compound, space group, system, method, remark, theoretical Eg^dir [eV], measured
BaSn2S5, Pccn, on the r2SCAN+rVV10 structure, evGW0, -, 2.99, -
BaV2O6·H2O, #19, using the r²SCAN-relaxed structure, CAM-B3LYP, -, 7.96, -
thorium oxyselenide (ThOSe), #129, -, "r2SCAN, corrected for spin-orbit coupling", -, 1.03, "band gap = 1.65 eV (single crystal, single-crystal optical absorption)"
STGS (Sr3Ga3TaSi2O14), #150, -, r2SCAN0, -, 7.18, -
α-cesium lead chloride, -, at the r2SCAN+rVV10 geometry, DD-RSH-CAM with spin-orbit coupling, -, 2.30, -
copper thiophosphate (Cu3PS4), #31, using the r²SCAN-relaxed structure, LC-ωPBE, -, 7.28, -
Dy2S3, Pnma, on the r2SCAN structure, G0W0 from PBE, 4f levels left out, 1.78, band gap = 1.77 eV (orthorhombic)
lacunar spinel GaMo4S8, #216, -, r2SCAN0, -, 1.78, -
TlAsSe2, #14, -, GGA-PBE, -, 1.20, -
Ba3Ho2P4S16, #60, using the r²SCAN-relaxed structure, an optimally tuned hybrid, 4f levels left out, 4.27, -
K2EuGeSe5, #14, at the r2SCAN+rVV10 geometry, r2SCAN0, -, 2.62, band gap = 1.84 eV (monoclinic)
calcite-type gallium borate, -, using the r²SCAN-relaxed structure, evGW0, -, 7.58, -
alpha-beryllium chloride, -, -, r²SCAN, -, 7.47, -
chalcopyrite silver gallium telluride, -, -, vdW-DF-cx, -, 0.23, "band gap = 1.32 eV (chalcopyrite, 300 K)"
manganese metasilicate clinopyroxene, -, -, GGA-PBEsol, -, 1.78, -
bismuth oxyiodate (BiO(IO3)), #29, at the r2SCAN+rVV10 geometry, DD-r2SCANH with spin-orbit coupling, -, 4.09, -
bismuthinite (bismuth(III) sulfide), #62, -, "HSE06, corrected for spin-orbit coupling", -, 1.60, Bi2S3 (Pnma): smallest direct gap = 1.7 eV (electrodeposited film)
wolframite-type magnesium tungstate, -, using the r²SCAN-relaxed structure, DD-RSH-CAM with spin-orbit coupling, -, 6.24, "band gap = 4.06 eV (wolframite, monoclinic)"
strontium thiogallate (SrGa2S4), #70, -, r²SCAN, -, 3.29, -
antifluorite K2Se, Fm-3m, -, r2SCAN-L, -, 2.47, -
KNb3O8, Cmcm, on the r2SCAN structure, r2SCANh, -, 4.07, -
BGSe (BaGa4Se7), #7, -, revTPSS, -, 1.79, band gap = 2.91 eV (80 K)
"europium(II,III) sulfide (Eu3S4)", #220, -, r2SCAN0, -, 0.32, "optical gap = 1.7 eV (Th3P4 type, optical absorption edge)"
β-K2SO4-type thallium selenate, -, -, HSEsol, it relaxed far from the starting structure, 4.56, -